crystal & symmetry & system & functional & calculated band-gap energy [eV] & expt. \\
\hline
WV2N & C2/m & - & WC & 0.00 & - \\
CsLuO2 & P6_3/mmc & - & GGA-PBEsol & 2.47 & - \\
β-HgS & - & - & M06-SX & 0.62 & HgS (F-43m): optical gap = 0.54 eV (film, absorption edge from transmission and reflection) \\
Sc2Ti2O7 & C2/m & - & GGA-PBEsol & 3.69 & - \\
hexagonal MoTe2 & - & +1.5% shear, axes [1-100] and [0001] & GW (G0W0@PBEsol) & 0.96 & MoTe2 (P63/mmc): band gap = 0.85 eV (ionic gate spectroscopy) \\
delafossite YCuO2 & R-3m & +0.8% biaxial strain parallel to (0001) & B3LYP & 4.44 & unstrained YCuO2 (phase not stated): optical gap = 3.5 eV \\
NaGeSb & P6_3mc & -1% biaxial strain parallel to (0001) & HSEsol+SOC & 0.47 & - \\
BaMgTiSe4 & P4/nbm & - & r²SCAN & 2.19 & - \\
InAl4As2Sb3 & Cm & uniaxial strain ∥ [010]: +2% & CAM-B3LYP & 4.35 & - \\
MgZn3STe3 & Pm & - & evGW@r2SCAN & 1.99 & - \\
CoNi3 & R-3m & - & HISS & 0.00 & - \\
Cs3Au2I & Immm & -3% [001] uniaxial strain, lateral dimensions fixed & TASK & 4.88 & - \\
Ga2SiSe & I-42d & -0.5% biaxial strain parallel to (100) & PBEsol+D3 & 1.04 & - \\
MgAl2Se2S2 & P2 & - & r²SCAN & 3.06 & - \\
D022 VAl3 & - & uniaxial strain ∥ [100]: +0.8% & HSE & 0.00 & - \\
NbRh & P4/mmm & +1.2% shear, axes [100] and [001] & HISS & 0.00 & unstrained NbRh (L1_0, P4/mmm): band gap = 0 eV (a metal, no gap) \\
Ge2Si & I4_1/amd & - & GFN1-xTB (tight binding) & 0.37 & - \\
Ti4V & I4/m & - & HSE03 & 0.00 & - \\
HgPbSe2 & P-4m2 & +2% biaxial strain parallel to (110) & HSE & 0.70 & - \\
scheelite-type ScVO4 & I4_1/a & - & HSE & 3.98 & ScVO4 (I41/amd): optical gap = 3.49 eV (77 K, lowest band of the luminescence excitation spectrum) \\
BaHg2 & Imma & on the lattice of BaIn2 & HSE & 0.00 & - \\
Cs2PtH2 & I4/mmm & - & HSE & 2.33 & - \\
Cd3Al3SbAs2Se3 & Cm & - & r2SCAN-L & 1.25 & - \\
Ti2VSi3 & Amm2 & -1.6% biaxial strain in the (100) plane & WC & 0.00 & - \\